At the rVV10 level, TeAsI (space group #11) shows a calculated band gap of 0.84 eV.

At the PBEsol level, a (100) surface slab of CoCeGeH (approximately 10 Å thick) shows a calculated band gap of 0.00 eV.

At the HSE06 level, CoRh2S4 (space group Fd-3m) shows a calculated band gap of 0.00 eV.

At the PBEsol+DMFT level, CdAl₅Fe (space group #40) shows a calculated band gap of 0.00 eV.

At the PBEsol level, Pu₄O₄ICl₃ (space group #107) (remark: doubtful) shows a calculated band gap of 0.00 eV.

According to HISS, CuCo₅(112̄0) surface (space group #187) (6.2-Å-thick slab) has a calculated band gap of 0.00 eV.

At the HSE06+D3(BJ) level, TiHfS4 (space group C2/m) shows a calculated band gap of 1.13 eV.

According to HSE06, NbLi₂O₃(010) surface (space group #12) (13.2-Å-thick slab) has a calculated band gap of 1.82 eV.

At the TASK level, ScZr4N4 (space group I4/m) shows a calculated band gap of 0.00 eV.

According to HSE06@PBE, a (100)-oriented surface of stishovite (SiO₂) (4.2-Å-thick slab) has a calculated band gap of 6.70 eV. Experimentally, bulk SiO2 (P42/mnm) has an optical gap of 8.75 eV (single crystal, 290 K, optical absorption threshold).

According to HSE06, the (001) surface of Au2Pd3Sn2 (space group C2/m) (6.5 Å film) has a calculated band gap of 0.00 eV.

At the PBEsol level, Ni₂PtSc₃(101) surface (space group #123) (12.0-Å-thick slab) shows a calculated band gap of 0.00 eV.

According to r2SCAN, ordered PbSe₀.₇₅Te₀.₂₅(100) surface (space group #44) (12.4-Å-thick slab) has a calculated band gap of 1.07 eV.

According to HSE06, full-Heusler SnPd₂Hf(110) surface (11.5-Å-thick slab) has a calculated band gap of 0.00 eV.

According to HSE06, Pt₂Co₅ (space group #12) has a calculated band gap of 0.00 eV.

At the HSE06 level, Rh₃V₂Mg (space group #123) shows a calculated band gap of 0.00 eV.